Task: estimate the HSE result for beta-NaS in P63/mmc.
Answer: volume 22.3 Å³ per atom
As measured, NaS (R-3m) has a volume of 26.23 Å³/atom (diffraction).

Task: estimate the r²SCAN result for tetragonal strontium titanate in I4/mcm.
Answer: volume 11.9 Å³ per atom
Experimentally, it has a volume of 11.84 Å³/atom (diffraction).

Q: What does r²SCAN give for Lu7Ru2Te2 in Imm2 (spin-paired calculation)?
A: The volume is 24.7 Å³ per atom.

Q: What does r2SCAN+rVV10 give for Sr2Ag2C12Se3 in P1?
A: The volume is 14.9 Å³ per atom.

Task: estimate the GGA-PBE result for KI in I41/amd.
Answer: volume 50.1 Å³ per atom
When KI (Fm-3m) is measured, the volume is 44.09 Å³/atom (diffraction).

Q: What does r²SCAN give for Ca3Ga2Sn2 in Immm?
A: The volume is 27.3 Å³ per atom.

Task: estimate the r²SCAN result for CoHF3·H2O in P1.
Answer: volume 8.6 Å³ per atom

Task: estimate the r²SCAN result for HMgNi3 in Pm-3m.
Answer: volume 9.7 Å³ per atom

Task: estimate the r2SCAN+rVV10 result for Br7Fe2Rb in C2.
Answer: volume 32.0 Å³ per atom

Task: estimate the r2SCAN+rVV10 result for ZnCrReO6 in P42nm.
Answer: volume 10.4 Å³ per atom

Task: estimate the HSEsol result for Br3Cl3Ra2Sn in P212121.
Answer: volume 31.6 Å³ per atom

Task: estimate the r²SCAN result for Mn3Sn2 in Pnma.
Answer: volume 18.5 Å³ per atom

Q: What does r2SCAN+rVV10 give for PSe5ThY3 in P21/m?
A: The volume is 24.6 Å³ per atom.

Q: What does r²SCAN give for GaNiZr in P63/mmc?
A: The volume is 15.9 Å³ per atom.

Q: What does r²SCAN give for BiZnF6 in R-3?
A: The volume is 15.4 Å³ per atom.

Q: What does r²SCAN give for Co3Se2 in C2?
A: The volume is 16.3 Å³ per atom.